Compound	Symmetry	System	Functional	Remark	Result	observed
monoclinic Ca₂ErTaO₆	Pc, No. 7	-	HSE06	4f levels left out	calculated E_g 6.17 eV	-
K8Na3GaAl4F24	Pm-3m	-	r²SCAN	-	volume 13.8 Å³ per atom	-
triclinic Ca₄Lu₂O₇	P1̄, No. 2	(121̄)-oriented surface	the study of adsorption in HSE06+D4 (starting from r²SCAN's structures)	-	fluorine adsorption energy E_ads at the HSE06-D4 level 0.65 eV	-
Y3Pa3Ge2Si9	Imm2	-	r²SCAN	-	volume 19.6 Å³ per atom	-
rhombohedral TlScSe₂	R3̄m, No. 166	-	HSE06	-	calculated E_g 1.03 eV	-
hexagonal Y₂Si₃O₉	P6₃/mcm, No. 193	-	HSE06	-	HSE06 minimum same-k energy spacing from the lowest conduction band to the next near the conduction band minimum (up to 5 eV) 0.44 eV	-
tetragonal CsNa₂Th₄Mg₆P₆N₄F	I4/mmm, No. 139	-	r²SCAN	-	net magnetization 0.00 μB per atom	-
tetragonal Ta₃WNi₂N	P4mm, No. 99	(110)-oriented surface, spin-restricted	r²SCAN	-	work function φ 4.49 eV	-
orthorhombic niobium digermanide	Fddd, No. 70	-	r²SCAN	-	calculated E_g 0.00 eV	NbGe2 (phase not stated): band gap = 0 eV (metallic, no gap)
monoclinic Rb₂CdSnS₄	C2/c, No. 15	(100)-oriented surface	r²SCAN	-	specific surface energy 0.30 J/m^2	-
Pb2Hf2Ge11O30	P-31m	against: GaN	DD-RSH-CAM	-	calculated E_g (DD-RSH-CAM) 3.78 eV	-
CsZr8W60Bi8	Cmmm	-	r²SCAN+rVV10	-	E_form -0.04 eV per atom	-
Cs2InGaF6	R3	(11-20) surface	r²SCAN+rVV10	-	specific surface energy 0.29 J/m^2	-
cubic La₂AgSb₃O₁₁	Pn3̄, No. 201	-	PBEsol	-	E_form -1.94 eV per atom	-
omega-hafnium metal	-	(101̄1)-oriented surface	r²SCAN	-	work function φ 3.95 eV	Hf (P63/mmc): work function = 3.65 eV (polycrystal, preferred literature value)
Li8Ti12B32F	R-3m	-	r²SCAN	-	E_form -0.93 eV per atom	-
monoclinic Ag₂CdGeS₄	Pc, No. 7	(110)-oriented surface	r²SCAN+rVV10	-	specific surface energy 0.42 J/m^2	-
rhombohedral NiCr₂Te₃	R3̄c, No. 167	-	r²SCAN	-	net magnetization 1.00 μB per atom	-
tetragonal TiV₂Ru₂	I4/mmm, No. 139	-	r²SCAN	-	ρ_calc 8.52 g/cc; energy relative to the most stable decomposition products 39 meV per atom; cohesive energy E_c 5.84 eV per atom; electronic DOS g(E_F) 0.73 per eV per atom	-
In4As3Te	I-42m	-	r²SCAN+rVV10	-	ρ_calc 5.41 g/cc; energy relative to the most stable decomposition products 108 meV per atom; cohesive energy E_c 3.05 eV per atom; electronic DOS g(E_F) 0.30 per eV per atom	-
trigonal ScSe₂	P3̄m1, No. 164	(0001)-oriented surface	r²SCAN+D4	-	work function φ 6.58 eV	-
schafarzikite-type NiSb₂O₄	-	-	r²SCAN+U	-	volume 15.1 Å³ per atom	volume = 14.79 Å³/atom (diffraction)
cubic Hf₃SiO₈	P4̄3m, No. 215	-	r²SCAN+rVV10	-	volume 10.3 Å³ per atom	-
orthorhombic ZrAsP	Pnma, No. 62	-	r²SCAN	-	ρ_calc 6.01 g/cc; cohesive energy E_c 4.97 eV per atom; electronic DOS g(E_F) 0.104 per eV per atom	-
rhombohedral ZnScInSnO₆	R3, No. 146	-	r²SCAN	-	modulus of rigidity 70 GPa; elastic modulus (E) 187 GPa	-
hexagonal AuAlS₂	P6₃/mmc, No. 194	-	B3LYP	-	calculated E_g 3.08 eV	-
hexagonal Mo₂Te₃Se	P6̄m2, No. 187	-	HSE06	-	calculated lowest direct bandgap 0.52 eV; calculated E_g^SOC 0.38 eV	-
spinel cadmium aluminum oxide	-	-	r²SCAN+rVV10	-	bulk elastic modulus 199 GPa	-
trigonal Cs₆In₅AlF₁₈	P3̄m1, No. 164	-	derived from HSE06, and from the study of self-trapping (r²SCAN+rVV10, with the carrier's self-interaction removed), with any spin-orbit correction	-	calculated band gap (including any spin-orbit correction) minus the self-trapped hole level depth 1.45 eV	-
orthorhombic BaUPt₂	Pmmn, No. 59	-	r²SCAN	-	net magnetization 0.00 μB per atom	-
tetragonal (N₂)(N₂O₄)	P4₂/mnm, No. 136	-	r²SCAN+rVV10	-	volume 15.2 Å³ per atom	-
tetragonal LaCuSb₂	P4/nmm, No. 129	-	r²SCAN	-	ρ_calc 7.37 g/cc; energy relative to the most stable decomposition products -12 meV per atom; cohesive energy E_c 4.06 eV per atom; electronic DOS g(E_F) 0.37 per eV per atom	-